Computed values

| formula | symmetry | functional | V/N [Å³ per atom] | expt. |
|---|---|---|---|---|
| Au1 Ca1 Si3 Y1 | Fmmm, no. 69 | r2SCAN | 20.3 | - |
| Ir1 Li1 Pu1 | P4/nmm, no. 129 | r2SCAN | 19.1 | - |
| F6 Fe1 Li1 Yb1 | P-1, no. 2 | r2SCAN+U | 12.3 | - |
| Co1 F6 K2 Zn1 | Fm-3m, no. 225 | r2SCAN+U | 13.3 | - |
| Al3 Ir2 La1 | Cmcm, no. 63 | r2SCAN | 18.5 | - |
| Bi2 O6 Os1 | P-1, no. 2 | r2SCAN | 13.0 | - |
| Au4 Ca3 In1 | R-3m, no. 166 | r2SCAN | 22.5 | - |
| half-Heusler ZrCoSn | - | r2SCAN | 19.4 | ZrCoSn (P-62m): volume = 17.48 Å³/atom (diffraction) |